Simulation summary

* GeBiTe3 (P-31m): HSE06+D3(BJ) mean electron mass 0.14 m_e
* Ba2Ca2Ag4Te3SF4 (I4mm): HSE06 energy of mixing from BaCaAg2Te2F2 and BaCaAg2S2F2 in the P4mm structure 19.70 meV/atom
* AlB7P6As2 (P3m1), V_P^{0} defect (site 3 of 6), cell size N_atoms = 48: r2SCAN density of states within about 0.4 eV of the Fermi level 0.187 states/eV per atom
* PbSnSe2 (P4/nmm), (101) surface, 8.0 Å film: r2SCAN electron affinity 3.43 eV
* Ca2MnBr6, S_Br defect (next to 2 Ca and 1 Mn) in a sheet, 1 out of 18: HLE17 net spin moment of the cell 14 μB, largest spin moment on one atom 4.610 μB
* SrCuBiS3 (Cmcm), V_S^{0} defect (6-fold site), cell size N_atoms = 36: r2SCAN largest shift of a host atom 0.394 Å
* Fe5Pt4Ni4 (P-1), Ga_Fe defect (next to 4 Fe, 3 Ni and 5 Pt), 1 out of 10: HSE06 density of states within about 0.4 eV of the Fermi level 0.322 states/eV per atom, spin polarisation near the Fermi level -26.81 %, net spin moment of the cell 38.56 μB, largest spin moment on one atom 3.450 μB
* Pb2GeTe3 (C2/m): PBEsol lattice constant a 7.659 Å, lattice constant b 13.37 Å, lattice constant c 4.406 Å, density 7.821 g/cm³, mean distance to the nearest neighbour 3.062 Å, mean distance from Te to its 6 nearest neighbours 3.138 Å
* NiCuIn3 (P3m1), V_In^{0} defect (next to 3 Cu, 6 In and 2 Ni), cell size N_atoms = 30: r2SCAN mean outward shift of the defect site's first shell of neighbours -0.106 Å, largest shift of a host atom 0.409 Å
* Fe2AlB2 MAB phase: OFR2 density of states within about 0.4 eV of the Fermi level 0.352 states/eV per atom, spin polarisation near the Fermi level -2.43 %, largest spin moment on one atom 1.358 μB; vs observed: ordered moment = 1.22 μB (for Fe, 5 K, SQUID saturation magnetization per Fe atom)
* heazlewoodite (Ni3S2), (0001) surface plane, 4.7 Å thick film: r2SCAN+rVV10 density of states within about 0.2 eV of the Fermi level 1.160 states/eV per atom
* ScTiIr (P-62m), (10-10) surface plane, 9.4 Å thick film: HSE06 work function 3.28 eV
* Cs2I3BrF2 (I4mm): HSE06 energy of formation -1.47 eV/atom
* CaSn4Se6 (Cmm2), (010) surface plane, 8.8 Å thick film: PET-OMat-S (machine-learned potential) surface energy 0.14 J/m2
* Pd7InGe2 (Fmmm), Si_Ge defect, 1 out of 6: r2SCAN substitution energy -0.60 eV
* Ti3Nb3Al10 (Cmmm), Ta substituting for Nb (next to 12 Al), 1 in 6: r2SCAN substitution energy 0.47 eV
* CuInW2O8 (P2): HSE12 theoretical widest gap near the Fermi level 2.369 eV, theoretical gap between filled and empty levels 2.369 eV
* CoPtGe2 (P21/m), Fe_Co defect, 1 out of 8: r2SCAN+rVV10 substitution energy 0.72 eV
* YbGa (Pm-3m), (110) surface plane, 5.0 Å thick film: PBEsol (remark: doubtful: two programs disagree under PBEsol) surface energy 0.89 J/m2
* Cu2C3S3 (P-1), Be_S defect (site 1 of 3), 1 out of 12: r2SCAN density of states within about 0.4 eV of the Fermi level 0.166 states/eV per atom
* Ag3Al7 (C2/m): vdW-DF-C09 theoretical band gap 0.00 eV
* Y4PSe2S (P2/m): PBEsol density of states within about 0.4 eV of the Fermi level 0.371 states/eV per atom
* Co2Zr3Si4 (C2/m), Hf_Zr defect (8-fold site), doped with 11.1% hafnium: r2SCAN lattice constant a 9.940 Å, lattice constant b 3.866 Å, lattice constant c 7.495 Å, mean distance from the doped site to its 8 nearest neighbours 2.880 Å, change in volume per atom -0.279 %
* Ba4Pt4Ga6SnPb (P1): N12 (remark: doubtful: it includes the strain energy of another functional's geometry) energy of formation -0.64 eV/atom
* zircon (ZrSiO4), Lu_Zr defect, 1 out of 8: PBEsol (remark: doubtful) net spin moment of the cell 0.325 μB, largest spin moment on one atom 0.013 μB
* Pd3Ni (I4/mmm), (100) surface plane, 7.6 Å thick film: HSE03 (remark: doubtful: the cells may be in different spin or electronic states, so their differences needn't come from the stated change) net moment 0.55 μB/atom
* BaAgBi (P4/nmm), (100) surface plane, 5.0 Å thick film: HSE06 ionization energy 2.85 eV
* ZrMoSeTe3 (P3m1), neutral Mo-on-Zr antisite, 24-atom cell: HSE06 density of states within about 0.4 eV of the Fermi level 0.252 states/eV per atom
* LiCaGaN2 (P21/c), (010) surface plane, 10.3 Å thick film: PBEsol electron affinity 2.17 eV
* Rb2CoSe2 (Ibam), V_Se^{0} defect, vs. pure elements, 30 atoms/cell: r2SCAN (remark: not the ground state) defect formation energy 3.08 eV
* NaNiO6I (P312): r2SCAN+rVV10 theoretical smallest direct gap 1.891 eV
* fergusonite LaNbO4 (C2/c), In_Nb defect, 1 out of 4: HSE06 substitution energy 9.29 eV